DFT results

Within PBE, a neutral O vacancy (site 2 of 4) in CdZn6O7 (C2/m) (42-atom cell) is found to have an average outward displacement of the defect's nearest neighbors of -0.055 Å and a maximum change in position of a host atom of 0.602 Å.
Within PBEsol, a substitutional N impurity at the O site (next to 1 W) in tetragonal WO3 (P4/ncc, No. 130) (8.33% N) is found to have a total magnetic moment per cell of 1 μ_B and a maximum spin magnetic moment on a single atom of 0.399 μ_B.
Within PET-MAD-S 1.6 (machine-learned potential), a neutral C-on-Si antisite in Ti5Si3C (P63/mcm) (36-atom cell, from the pure elements) is found to have an E_form of 1.88 eV.
A substitutional Cl impurity at the Se site (next to 1 Cd and 3 Zn) in CdZnSe2 (P3m1, No. 156) (25% Cl) was studied in PBEsol, where its unit-cell edge length a equals 4.232 Å, its c lattice constant equals 6.721 Å, its mean distance between the dopant and its 4 nearest neighbours equals 2.581 Å and its volumetric strain based on volume per atom equals 3.831 %.
Within rVV10, a substitutional As impurity at the S site (next to 3 Cr) in MoCrS4 (P-6m2, No. 187) (25% As) is found to have a total magnetic moment per cell of 0.980 μ_B and a maximum spin magnetic moment on a single atom of 0.872 μ_B.
MnPtSb (F-43m) was studied in PET-OMat-S (machine-learned potential), where its atomic volume equals 20.1 Å³ per atom. In the lab, MnPtSb (F-43m) shows a volume of 19.86 Å³/atom (diffraction).
Within LDA, a substitutional Zn impurity at the In site in InAl3O6 (R3, No. 146) (1 in 4) (remark: doubtful: it includes the strain energy of another functional's geometry) is found to have an energy of substitution of 1.88 eV.
Within PBE0@PBE, In2AlGaP2As2 (Pm) is found to have a calculated band gap Eg of 1.75 eV.
a (11-20)-oriented CuPt-ordered GaAlAs2 surface (6.1 Å film) was studied in HSE06@PBE, where its electron affinity (EA) equals 4.65 eV.
Within PBE, MgSn2Pb2Se3Te2 (Cm, No. 8) is found to have an atomic volume of 29.8 Å³ per atom.
Within MACE-MPA-0 (machine-learned potential), a neutral Fe vacancy in Fe3N (P6322) (24-atom cell, Fe-rich) is found to have an E_form of 1.14 eV.
Within PBE, a neutral Nb interstitial in TaNbO5 (P21/m, No. 11) (28-atom cell, from the pure elements) is found to have an E_form of 1.77 eV.
Within LAK, GaAlN2 (Pmn21, No. 31) is found to have an atomic volume of 11.1 Å³ per atom.
Al5InN6 (P31m) was studied in HSE06+D3(BJ), where its calculated band gap Eg equals 4.37 eV.
Within PBE, a thin film exposing the (0001) face of Al (about 12 Å thick, with Fe for the outermost Al) is found to have an electronic density of states near the Fermi level (within about 0.2 eV) of 1.121 states/eV per atom, a spin polarisation of the electronic states near the Fermi level of -56.55 % and a maximum spin magnetic moment on a single atom of 2.586 μ_B.
A substitutional Cl impurity at the S site (next to 2 Sn and 1 Ta) in TaSnS2Se2 (Pm, No. 6) (1 in 8) was studied in optB88-vdW, where its electronic density of states near the Fermi level (within about 0.4 eV) equals 0.309 states/eV per atom.
Within r2SCAN+SOC, WTiCAl (R3m, No. 160) is found to have an electronic density of states near the Fermi level (within about 0.4 eV) of 0.584 states/eV per atom.
Within EAM (force field), TaWMo3 (Cm, No. 8) is found to have a bulk elastic modulus of 263 GPa.
Within r2SCAN, the (100) surface of Na2TeO3 (Pma2) (10.6 Å film) (remark: doubtful) is found to have an electron affinity (EA) of 1.13 eV.
Fe2CoNi (Pmmm) was studied in PBE, where its atomic volume equals 11.3 Å³ per atom.
A neutral Se-on-Mg antisite defect (site 2 of 4) in Mg4Se3Te (Cm, No. 8) (32-atom cell, from the pure elements) was studied in MACE-MPA-0 (machine-learned potential), where its E_form equals 3.43 eV.
Within PET-OMAD-S (machine-learned potential), a (10-10)-oriented wurtzite ZnS surface (P63mc, No. 186) (10.0 Å film) is found to have a surface energy γ of 0.46 J/m².
A sheet of W2HfMoS4Se4 (Pm) (1 layer) was studied in PBE+D3(BJ), where its electronic density of states near the Fermi level (within about 0.2 eV) equals 0.402 states/eV per atom.
Within PBE, TiMoFe2 (P4/mmm) is found to have an atomic volume of 13.3 Å³ per atom.
A substitutional Ge impurity at the Al site in LiAlH4 (P-43m, No. 215) (1 in 8) was studied in PBEsol, where its unit-cell edge length a equals 4.038 Å, its mean distance between the dopant and its 4 nearest neighbours equals 1.559 Å and its volumetric strain based on volume per atom equals 0.788 %.
Within PET-OMat-S (machine-learned potential), a (0001)-oriented Fe3Sn surface (P63/mmc, No. 194) (4.3 Å film) is found to have a surface energy γ of 1.39 J/m².
An ultrathin sheet of orthorhombic GeS (Pnma, No. 62) (3 layers) was studied in HSE06@PBE, where its electron affinity (EA) equals 3.31 eV. Experiment gives GeS (Pnma) an electron affinity of 4.11 eV (photoemission ionisation energy minus band gap).
Within HSE06@PBE, the (001) surface of monoclinic GaAlO3 (C2/m) (16.5 Å film) is found to have a calculated band gap Eg of 3.47 eV. Experiment gives GaAlO3 (alloy, R-3c) a band gap of 6.45 eV (film, XPS energy-loss onset).
HfNbCN (P3m1) was studied in WC, where its electronic density of states near the Fermi level (within about 0.4 eV) equals 0.194 states/eV per atom.
The (001) surface of galena (PbS) (Fm-3m, No. 225) (8.9 Å film) was studied in vdW-DF-C09 (remark: doubtful: it includes the strain energy of another functional's geometry), where its surface energy γ equals 0.50 J/m².
An ultrathin sheet of InGaS2 (P-3m1, No. 164) (2 layers) was studied in r2SCAN+D3(BJ), where its CBM effective mass equals 0.22 m_0.
An ultrathin sheet of Ge4Se3S was studied in HSE06, where its ionization potential equals 4.45 eV.